DFT results

* ⅔ H + ⅓ I on Si(111): VASP (PBE) grafting energy (ΔE_graft) -0.247 eV per site, IE 5.00 eV, electron affinity (EA) 4.42 eV
* CaZnGa2O5 (space group Cmcm): r²SCAN ρ 5.79 g/cm³, signed distance to the hull of all other phases (positive above) 53 meV atom⁻¹, atomisation energy per atom 4.84 eV per atom
* Pt2Al3 (space group P-3m1): r²SCAN ρ 9.82 g/cm³, signed distance to the hull of all other phases (positive above) -59 meV atom⁻¹, atomisation energy per atom 5.51 eV per atom, N(EF) 0.17 per eV per atom [observed: Pt2Al3 (phase not stated): density 9.862 g/cm³ (phase stable below 1794 K, X-ray)]
* CH3/Si1Ge4Si1/Br n-channel at +2% strain and Ns = 2E13 cm⁻²: VASP (PBE, rigid bands) bandgap Stark shift -95 meV, Vg 3.28 V, SiO₂-equivalent thickness of the total gate capacitance 1.93 nm
* K2BaTe2 (space group Pnma): r²SCAN+rVV10 formation enthalpy -1.5 eV per atom
* NaThHf2Pd5 (space group P4/nmm): r²SCAN+rVV10 volume 20 A^3/atom
* LaAl2 (space group P6/mmm), interstitial H: r²SCAN Eb of one added H atom 0.60 eV, relaxation volume of one H interstitial -2.5 Å^3, change in total magnetization of the cell upon insertion of one H atom 0.00 μ_B
* anion-first junction between Al2AsSb and underlying Ge5Sn3 held at −1.2% strain: GGA-PBEsol abs(ε_barrier) 0.184 %
* BaBAsO5 (space group P3121): r²SCAN volume 14 A^3/atom [observed: BaBAsO5 (P31): volume 13.54 Å³/atom (diffraction)]
* BaInGeH (space group P3m1): r²SCAN+rVV10 volume 23 A^3/atom
* CuScSe2 (space group P3m1): HSE computed bandgap 1.6 eV
* NaOH (sodium hydroxide) (space group Cmc2_1), (010) surface plane: r²SCAN+rVV10 surface energy σ 0.2 J/m²
* Os(0001) with a lattice strain of +2% (270 °C, 10000 Pa): our DFT code (PBE) (remark: counted from water less hydrogen) energy of adsorbed oxygen -0.21 eV
* CaSnN2 (space group R-3m): r²SCAN clamped-ion permittivity ε∞ computed with the r2SCAN functional 6.68
* BaBeSi (space group P6_3/mmc): GGA-PBE volume 24 A^3/atom
* NaTmS2 (space group R-3m), face: (0 0 1): r²SCAN area fraction of {001} facets in the Wulff shape 6 %
* F–Si(CH2)–NH–Si–Cl dimers at +1.5% strain: Quantum ESPRESSO (PBE, equivalent core) Si 2p binding energy shift of the right atom 1.36 eV
* LiAsClF5 (space group P1): r²SCAN+rVV10 volume 14 A^3/atom
* Ba2InN (space group P21/m), (10-1) surface: r²SCAN+rVV10 workfunction 2.5 eV
* Na2IrB (space group P-3m1): r²SCAN net magnetization 0.0 μB/atom
* Ca3Be4Zn2As6 (space group P-3m1), gap: HSE06, wavelength: 589, thickness: 500: r²SCAN+rVV10 computed Kane parameter Ep for the transition across the lowest direct bandgap 0.00 eV
* Pt3Ge-coated rhenium (0001) at 250 °C under a strain of −1.5%: VASP (RPBE) minimum exchange energy with the second layer 1.00 eV, energy change upon adsorption of CO -0.777 eV, CO–metal stretching vibration frequency in the atop geometry 411 1/cm, C–O stretching wavenumber of CO adsorbed at a top site 2066 1/cm
* Ni2IrPt2 (space group I4mm): r²SCAN volume 13 A^3/atom
* LuAgGe (space group P-62m): r²SCAN net magnetization 0.0 μB/atom
* GaAs with 25% AlAs, doped with 10^18.6 cm⁻³ Be and 10^17.4 cm⁻³ Te, grown at 400 °C with anion share 1 and 10^−1 bar of hydrogen, annealed at 400 °C: our DFT code (r²SCAN) (remark: in holes, at the solubility limit) log10 of the maximum achievable doping in cm⁻³ 18.55
* H–Si–S–Si–Br dimer structure: GGA-PBE strain and steric energy 0.39 eV per dimer, IE 5.52 eV
* CsPd2TlGe2 (space group P4mm): r²SCAN+rVV10 ρ 7.43 g/cm³, signed distance to the hull of all other phases (positive above) 46 meV atom⁻¹, atomisation energy per atom 3.69 eV per atom, N(EF) 0.31 per eV per atom
* HfO2: monoclinic HfO2 with 2 Al and 2 H added, and 2 Hf and 1 O removed, in charge state +2, structure fd29f0: our DFT code (PBEsol) energy relative to the starting structure 0.21 eV
* Cu with 0.088% Zr, 150 nm grains and Σ5(310) boundaries: PBE segregation energy in McLean's isotherm solute concentration in the grain interior 0.011 at%
* Pt/H/2-layer ZnS/GaP(110) heterostructure: our DFT code (PBE) energy barrier for electrons 1.97 eV, common logarithm of the midgap density of states (DOS) 13.08 per eV and cm², interface separation work (W_sep) 0.982 J/m², Fermi-level pinning factor S 0.47
* 10^20.7 cm⁻³ Nb-doped WSe2 from growth at 650 °C and anion share 0.3: our DFT code (r²SCAN) (remark: an upper limit) log₁₀ of the charge carried by compensating defects in e per cm³ 12
* BPO4 with the ATS framework at 400 K and 8 bar, 10% CF4 in N2, evacuated to 0.02 bar: VASP (rev-vdW-DF2) cyclic working capacity 0.403 mmol/g